[DFT-r2SCAN] La8Ge5Te (I-4, tetragonal), tin-for-germanium substitution (Sn(Ge)) (site 1 of 2), 1 out of 10: substitution energy = 0.2 eV
[DFT-PBEsol] Eu2PtCuAl4 (Pm, monoclinic): lattice constant a = 4.147 Å, lattice constant b = 7.061 Å, lattice constant c = 5.742 Å, density = 7.101 g/cm³, mean distance to the nearest neighbour = 2.624 Å, mean distance from Pt to its 6 nearest neighbours = 2.564 Å
[DFT-r2SCAN] MnRh4AuGa2 (P4/mmm, tetragonal), neutral gold monovacancy (V(Au)), 32-atom supercell: density of states within about 0.4 eV of the Fermi level = 0.778 states/eV per atom, spin polarisation near the Fermi level = 25.72 %, net spin moment of the cell = 13.1 μB, largest spin moment on one atom = 3.473 μB
[MVS] stishovite (silicon(IV) oxide) (P4_2/mnm, tetragonal): calculated band gap = 7.0 eV [measured: optical gap = 8.75 eV (single crystal, 290 K, optical absorption threshold)]